First-principles data

crystal; symmetry; experiment; functional; theoretical band gap [eV]
scheelite-type lutetium vanadate; I4₁/a; LuVO4 (I41/amd): band gap 3.87 eV (luminescence excitation spectra); DD-r²SCANH with spin-orbit coupling; 4.8
SnBiBaKO₆; F4̄3m; -; r²SCAN; 0.0